With r²SCAN+D3(BJ)-ATM, we obtain for a neutral N vacancy defect (Vac<sub>N</sub>) (next to 2 Ge and 1 Si) in ordered Ge<sub>2.5</sub>Si<sub>0.5</sub>N<sub>4</sub> (I-4) (cell size N<sub>atoms</sub> = 28) a M<sub>tot</sub> per cell of 1 μ_B and a maximum local spin moment of 0.099 μ_B.
Calculations on Al<sub>3</sub>GaN<sub>6</sub>Sc<sub>2</sub> (Cm) with PET-MAD-S 1.6 (machine-learned potential) yield an aggregate shear-wave velocity V<sub>S</sub> of 4.620 km/s and a Debye temperature Θ<sub>D</sub> from the average sound velocity of 673.1 K.
With GGA-PBEsol, we obtain for the (010) marcasite-type OsP<sub>2</sub> surface (5.9 Å slab) a valence band maximum below the vacuum level of 5.12 eV.
Calculations on Bi substituting for W in TiW2CN2 (P-6m2) (1 in 8) with GGA-PBEsol yield an energy of substitution of 7.94 eV.
Calculations on a neutral N vacancy defect (Vac<sub>N</sub>) in wurtzite AlN (cell size N<sub>atoms</sub> = 36) with GGA-PBEsol yield a M<sub>tot</sub> per cell of 0.998 μ_B and a maximum local spin moment of 0.040 μ_B.
Calculations on Ge<sub>2</sub>O<sub>8</sub>SiTi (Pmmn) with MACE-MPA-0 (machine-learned potential) yield a ΔH<sub>f</sub> of -2.36 eV per atom.
Measurements on HfO2 (monoclinic, P21/c) find a smallest direct gap of 5.61 eV (powder, 300 K, diffuse reflectance). Calculations on HfO<sub>2</sub> (Pca2<sub>1</sub>) with rev-vdW-DF2 yield a computed direct band gap of 4.511 eV.
With LDA, we obtain for SeTeW (P-6m2) a computed widest DOS gap near the Fermi level E<sub>F</sub> of 0.655 eV and a computed E<sub>LUMO</sub> − E<sub>HOMO</sub> of 0.655 eV.